formula  space group  theory  incompressibility [GPa]  experimental value
O1-NiO<sub>2</sub>  -  r²SCAN+U  64  -
ScPt5Bi2  I4/mmm  DFT (r2SCAN)  51  -
W<sub>13</sub>AgTe<sub>4</sub>Se<sub>22</sub>  #146  r²SCAN+rVV10  36  -
Sn<sub>15</sub>AuCsTe<sub>15</sub>  #1  r²SCAN+rVV10  31  -
Bi<sub>2</sub>Pt<sub>5</sub>Hf  #139  DFT (r2SCAN)  90  -
Ga<sub>2</sub>Pt<sub>2</sub>Mg<sub>3</sub>Na  #156  DFT (PBEsol)  70  -
TaHf<sub>3</sub>KC<sub>3</sub>S<sub>2</sub>  #160  DFT (r2SCAN)  147  -
Ba2Pt9Si5Sb  C2  DFT (PBEsol)  109  -
SnNiZnO<sub>4</sub>  #74  r²SCAN+U  169  -
IrNiMg  #63  DFT (r2SCAN)  172  -
CrFe<sub>8</sub>Ba<sub>7</sub>As<sub>16</sub>O<sub>44</sub>  #6  r²SCAN+U  64  -
In<sub>2</sub>Mg<sub>3</sub>O<sub>6</sub>  #12  DFT (r2SCAN)  133  -
RbAgCuTaS4  Ama2  DFT (r2SCAN)  19  -
Hf<sub>3</sub>N<sub>4</sub>  #74  DFT (r2SCAN)  226  Hf3N4 (cubic (c-Hf3N4), I-43d): bulk modulus = 227 GPa
Zr12CdTlC6Te4  Amm2  DFT (r2SCAN)  127  -
K<sub>2</sub>SnAs<sub>2</sub>O<sub>8</sub>  #147  DFT (r2SCAN)  47  -
Sb2S3  R-3m  r²SCAN+D4  34  Sb2S3 (Pnma): bulk modulus = 27.2 GPa (300 K, synchrotron powder XRD)
AlPt<sub>2</sub>Ca  #194  DFT (PBEsol)  78  -
OsRu<sub>2</sub>W  #63  DFT (r2SCAN)  354  -
Ti<sub>3</sub>Co<sub>9</sub>Si<sub>16</sub>B<sub>2</sub>O<sub>50</sub>  #8  r²SCAN+U+rVV10  67  -
HfNiH3  Pnma  DFT (r2SCAN)  162  -
BaCe2O4  Cmcm  DFT (r2SCAN)  96  -
Ba<sub>3</sub>PO<sub>2</sub>N<sub>2</sub>H  #62  DFT (r2SCAN)  70  -
AgMg<sub>2</sub>BaKAs<sub>3</sub>  #186  DFT (PBEsol)  38  -
IrZn  P-6m2  DFT (PBEsol)  240  -
Ir<sub>3</sub>RuCs<sub>2</sub>SiAs<sub>3</sub>  #1  DFT (r2SCAN)  54  -
Zn<sub>2</sub>Hg<sub>2</sub>TeSe<sub>3</sub>  #5  r²SCAN+rVV10  56  -
Cs2BaIn4B4N4  P-6m2  r²SCAN+rVV10  42  -
Sc<sub>6</sub>Rb<sub>2</sub>S<sub>9</sub>  #162  DFT (r2SCAN)  52  -
Cr<sub>2</sub>CuSe<sub>4</sub>  #227  DFT (r2SCAN)  80  bulk modulus = 82 GPa (powder, 300 K, diamond-cell X-ray diffraction in helium)
In3Se2  R-3m  r²SCAN+rVV10  41  -
ZnBe<sub>2</sub>Ca<sub>2</sub>SrSi<sub>3</sub>  #63  DFT (LDA)  67  -